Simulation summary

tetragonal Al2Co2Ti (space group No. 107) by PBEsol → volume 12 Å³ per atom
monoclinic In2Ge2O7, -1.5% strain applied along the [001] axis by PBEsol → volume 13 Å³ per atom [measured: unstrained In2Ge2O7 (C2/m): volume 12.54 Å³/atom (diffraction)]
In2GaP2Sb (space group P3m1) by PBEsol → volume 26 Å³ per atom
tetragonal ZrHfO4 (space group No. 115) by PET-MAD-S 1.6 (machine-learned potential) → volume 11 Å³ per atom
orthorhombic Ba2ZnAsBi (space group No. 46), +1.6% strain applied along the [100] axis by MACE-MPA-0 (machine-learned potential) → volume 35 Å³ per atom
trigonal FeSc5N6 (space group No. 164) by PBE (remark: doubtful) → volume 11 Å³ per atom
cubic Te (space group No. 221) by MACE-MPA-0 (machine-learned potential) → volume 33 Å³ per atom [measured: Te (P3221): volume 33.77 Å³/atom (diffraction)]
CdTe by WC → volume 34 Å³ per atom [measured: volume 34.01 Å³/atom (diffraction)]